DFT results

DFT (r2SCAN) gives the (110) surface plane of Ga2Au3Rb (space group No. 62) a surface energy of 0.60 J/m². phonons at Γ and the response to a field (r²SCAN) predicts that SnAg2CaS4 (space group No. 111) has a static permittivity, as AMSET was given it of 8.5 and a polar phonon's effective energy of 34 meV. hybrid DFT (HSE06) predicts that RbZnTiOF5 (space group Imma) has a formation energy of -3.04 eV per atom. DFT (r2SCAN) gives Bi3AsS3 (space group No. 160) a density of 6.82 g/cm³, an energy above competing phases of 38 meV/atom, a cohesive energy of 2.93 eV/atom and a states at Fermi level of 0.03 per eV per atom. hybrid DFT (HSE06) predicts that zircon-type VErO4 (remark: 4f moments left out) has a net magnetic moment of 0.00 μB per atom. hybrid DFT (HSE06) predicts that Rb8SnO6 (space group P63cm) has a calculated band gap of 2.53 eV. r²SCAN, with independent particles gives Nb3ZnSe6 (space group No. 182) a film's extinction coefficient k at 365 nm of 1.26 and a film's refractive index n at 365 nm of 2.93. r²SCAN+rVV10 gives Ca2Ir2Si (space group C2/c) a volume of 20.0 Å³ per atom. Experiment gives Ca2Ir2Si (C2/c) a volume of 20.21 Å³/atom (diffraction). DFT (r2SCAN) predicts that Mg2C3 (space group No. 12) has a lattice thermal conductivity along a at 300 K by the Boltzmann equation in r2SCAN of 15.38 W/(m K), a lattice thermal conductivity along b at 300 K by the Boltzmann equation in r2SCAN of 12.82 W/(m K), a lattice thermal conductivity along c at 300 K by the Boltzmann equation in r2SCAN of 13.51 W/(m K), a free path beyond which half of the heat is carried at 300 K by the Boltzmann equation in r2SCAN of 21.1 nm, a mean lattice thermal conductivity with one isotope of each element at 300 K by the Boltzmann equation in r2SCAN of 14.91 W/(m K) and a share of the heat-carrying phonons' scattering that is by four-phonon collisions at 300 K by the Boltzmann equation in r2SCAN of 9.0 %. r²SCAN, from the optical spectrum gives Cd4ErSr (space group No. 191) (wavelength: 633, thickness: 10) a plasma energy of the free electrons of 4.10 eV. DFT (r2SCAN) gives La2O4 (space group No. 12) a calculated band gap of 3.96 eV. DFT (r2SCAN) predicts that MoB (space group I41/amd) has a net magnetic moment of 0.00 μB per atom.